DFT results

Na<sub>2</sub>CuClBr<sub>2</sub> [P3m1]
functional: PET-OMAD-S (machine-learned potential)
remark: without LO-TO splitting
maximum zone-center phonon frequency (no LO-TO splitting): 230 1/cm

GeSiAs2Cl2 [C2], +0.75% biaxial strain in the (001) plane
functional: PBE+D3(BJ)
unit cell dimension a: 7.880 angstrom
unit cell dimension b: 11.13 angstrom
c-axis lattice parameter: 5.153 angstrom
density ρ: 3.012 g/cm3
⟨d<sub>NN</sub>⟩: 2.179 angstrom
minimum first-shell distance around Cl: 2.093 angstrom

Ba<sub>2</sub>FeNbO<sub>6</sub> (barium iron niobium oxide) [P4/mmm]
functional: DFT-PBEsol
remark: not the ground state
volume per atom: 13.0 Å³ per atom

Hf3VN4 [Pm-3m], on the lattice of Hf3TiN4
functional: MACE-MPA-0 (machine-learned potential)
modulus of rigidity (Hill average): 129.2 GPa
E<sub>Hill</sub>: 332.0 GPa
elastic stiffness constant C<sub>11</sub>: 454.1 GPa
elastic stiffness constant C<sub>12</sub>: 158.2 GPa
elastic stiffness constant C<sub>44</sub>: 118.0 GPa
ν<sub>H</sub>: 0.285

LuPb<sub>2</sub>AsO<sub>6</sub> [P4/mmm]
functional: MACE-MPA-0 (machine-learned potential)
E<sub>f</sub>: -1.79 eV/atom

RbPb2PBr2 [P-6m2], +1% biaxial strain in the (0001) plane
functional: DFT-PBE
volume per atom: 34.0 Å³ per atom

Ge<sub>2</sub>Ga<sub>2</sub>Te<sub>5</sub> [P-3m1], +2.4% biaxial strain in the (0001) plane, other dimensions held
functional: rev-vdW-DF2
mean in-plane stress (negative in compression): 2.164 GPa

MgHg<sub>3</sub>ZnTe<sub>5</sub> (magnesium mercury zinc telluride) [Cm]
functional: SevenNet-l3i5 (machine-learned potential)
remark: without LO-TO splitting
maximum zone-center phonon frequency (no LO-TO splitting): 231 1/cm

bcc Sr
functional: PW91+SOC
electronic density of states near the Fermi level (within about 0.2 eV): 1.120 states/eV per atom
mean carrier speed at the Fermi energy: 2.853 10⁵ m/s

Ga<sub>3</sub>AlSb<sub>4</sub> (gallium aluminum antimonide) [Cm], +1.2% biaxial strain in the (001) plane
functional: DFT-PBEsol
longest center-to-vertex distance in the Sb coordination polyhedron: 2.688 angstrom
ε<sub>⊥</sub> (normal to the (001) plane): -0.901 %

B2NAs [P-6m2]
functional: r²SCAN+rVV10
remark: doubtful: two programs disagree under rev-vdW-DF2
E<sub>f</sub>: 0.64 eV/atom

Sr2ScNbO6 [Amm2], +3% biaxial strain in the (010) plane, other dimensions held
functional: WC
remark: doubtful
m<sub>h</sub>* (harmonic average over directions): 1.504 m0

TlLaAsCl [R3m]
functional: PBE0@PBE
computed E<sub>g</sub> (direct): 3.900 eV

Ti2HfCN2 [P3m1]
functional: DFT-PBEsol
volume per atom: 10.3 Å³ per atom

rhombohedral CrCl<sub>3</sub>
functional: rVV10
computed energy gap: 1.93 eV
experimental value: optical gap = 1.76 eV (single crystal, low-temperature absorbance)

PtSSe [C2/m], -0.8% biaxial strain in the (001) plane
functional: PBE+D3(BJ)
remark: doubtful
electronic density of states near the Fermi level (within about 0.2 eV): 0.150 states/eV per atom

CdZn9 [Amm2]
functional: DFT-PBEsol
remark: doubtful: the k-mesh, or the interpolation on it, may be too coarse
electronic density of states near the Fermi level (within about 0.2 eV): 0.246 states/eV per atom

Al-Cu-Sn compound Al<sub>2</sub>CuSn [P4mm]
functional: DFT-PBEsol
density ρ: 5.670 g/cm3
⟨d<sub>NN</sub>⟩: 2.715 angstrom
unit cell dimension a: 2.993 angstrom
c-axis lattice parameter: 7.724 angstrom
mean radius of the first coordination shell around the aluminum site: 2.930 angstrom

Zr<sub>3</sub>Te<sub>4</sub> (zirconium telluride) [R-3m]
functional: LDA (VWN)
electronic density of states near the Fermi level (within about 0.2 eV): 0.762 states/eV per atom

Na<sub>2</sub>TaNbO<sub>6</sub> (sodium tantalum niobium oxide) [R-3]
functional: DFT-PBE
remark: doubtful
m<sub>h</sub>* (harmonic average over directions): 3.667 m0

Sn<sub>2</sub>Ge<sub>5</sub>Si<sub>5</sub> [P1]
functional: GFN1-xTB (tight binding)
B<sub>0</sub>: 71 GPa

Nb7Ni6 [R-3m], +3% biaxial strain in the (0001) plane
functional: CHGNet 0.3.0 (machine-learned potential)
volume per atom: 15.0 Å³ per atom

Mg<sub>3</sub>CdZn<sub>4</sub>O<sub>8</sub> (magnesium cadmium zinc oxide) [Pm], at 12 GPa
functional: DFT-PBE
volume per atom: 11.8 Å³ per atom

cubic Li3Bi [Fm-3m], -1.5% uniaxial strain along [111]
functional: PBE+D3(BJ)
lowest Γ-point phonon frequency excluding acoustic modes (imaginary reported as negative): 200.6 1/cm